GGA-PBEsol predicts that a neutral C interstitial in C4 Ta7 W1 (space group Pm) (24-atom cell) has a density of states within about 0.4 eV of the Fermi energy of 0.325 states/eV per atom. PBEsol+DMFT predicts that Al2 Ni1 Ru2 Ti1 (space group P4mm) has a computed E_gap of 0.0 eV. GGA-PBEsol gives Be at the Ge position in Ge2 Hf3 (space group P4/mbm) (1 in 12) a density of states within about 0.4 eV of the Fermi energy of 0.675 states/eV per atom. TM predicts that Ge2 La1 Ru2 (space group I4/mmm) (remark: doubtful: it includes the strain energy of another functional's geometry) has an E_f of -0.7 eV per atom. r2SCAN+rVV10 gives Bi at the As position in As2 Ca1 Mn2 (space group P-3m1) (1 in 12) a total spin magnetic moment of the cell of 0.000 Bohr magnetons and a largest atomic spin magnetic moment of 4.236 Bohr magnetons. GGA-PBEsol gives In3 Pt2(10-10) (space group P-3m1) (7.9 Å film) a specific surface energy of 1.3 J/m². r2SCAN+rVV10 gives Ti at the Zr position in Fe3 Mo1 Zr2 (space group R-3m) (1 in 12) (remark: doubtful: it includes the strain energy of another functional's geometry) a substitutional energy of 0.2 eV. r²SCAN gives a neutral Ar interstitial defect in Bi1 Cl6 Cu2 K1 (space group P-1) (30-atom cell, from the pure elements) a formation enthalpy of 0.6 eV. HSE predicts that Ge4 Ir2 La1 Sr1 (space group Amm2) (remark: doubtful: it includes the strain energy of another functional's geometry) has an E_f of -0.8 eV per atom. GGA-PBEsol gives Ca1 Ga1 Ge1 Pd2(100) (space group P4/nmm) (8.3 Å film) a density of states within about 0.2 eV of the Fermi energy of 0.547 states/eV per atom. GGA-PBEsol predicts that Au1 Cu3 (space group Pmmm) has an E_f of 0.0 eV per atom. Experimentally, Au1 Cu3 (Pm-3m) has a formation enthalpy of -29 kJ/mol (320 K). vdW-DF2 gives Al1 C3 Mo2 Ti2 (space group P3m1) (remark: doubtful: it includes the strain energy of another functional's geometry) an E_f of -0.5 eV per atom. WC gives Bi2 Fe1 Sc3 Ti3 (space group P-62m) a net spin moment of 0.1 μB per atom. r2SCAN+rVV10 predicts that Cs substituting for Ba in BaCrS2 (space group P4/nmm) (1 in 8) (remark: doubtful: it includes the strain energy of another functional's geometry) has a substitutional energy of 2.4 eV. r2SCAN+SOC gives cubic HgF2(110) (9.8 Å film) (remark: doubtful: it includes the strain energy of another functional's geometry) a specific surface energy of 0.5 J/m². HSE predicts that Bi1 Pd1 Pt8 Sc2 (space group Cm) (close pair) has a density of states within about 0.4 eV of the Fermi energy of 0.399 states/eV per atom. r²SCAN predicts that neutral antisite Te on the Se sublattice (next to 5 Pb and 1 Sn) in Pb3 Se3 Sn1 Te1 (space group Amm2) (32-atom cell, from the pure elements) has a formation enthalpy of 0.3 eV. r²SCAN predicts that Ni1 Ru4 Si5(100) (space group C2/m) (11.7 Å film) has a density of states within about 0.2 eV of the Fermi energy of 0.337 states/eV per atom. HSE gives Cd3 S2 Te2 Zn1(11-20) (space group P3m1) (10.7 Å film) a computed E_gap of 2.1 eV. GGA-PBEsol gives Au2 Ba2 Ge1 Mg2 Si3 (space group C2) (remark: doubtful: it relaxed to a cell whose proportions differ from the given one's by over 8%) a volume of 22 Å³ per atom. r²SCAN gives Al2 B2 P3 Sb1(11-20) (space group R3m) (3.7 Å film) an E_vac − E_VBM of 5.1 eV. PET-OMat-S (machine-learned potential) gives Au1 Hf2 Ni2 (space group P4/mbm) (remark: without LO-TO splitting) a maximum zone-center phonon frequency (no LO-TO splitting) of 258 cm-1. r²SCAN predicts that Ti at the Sc position in Au4 Mg1 Sc2 Sr1 (space group R-3m) (1 in 8) has a substitutional energy of 1.1 eV. TASK predicts that a sheet of AsSe2 (space group C2) (2 layers) (remark: doubtful) has an electron affinity χ of 3.1 eV.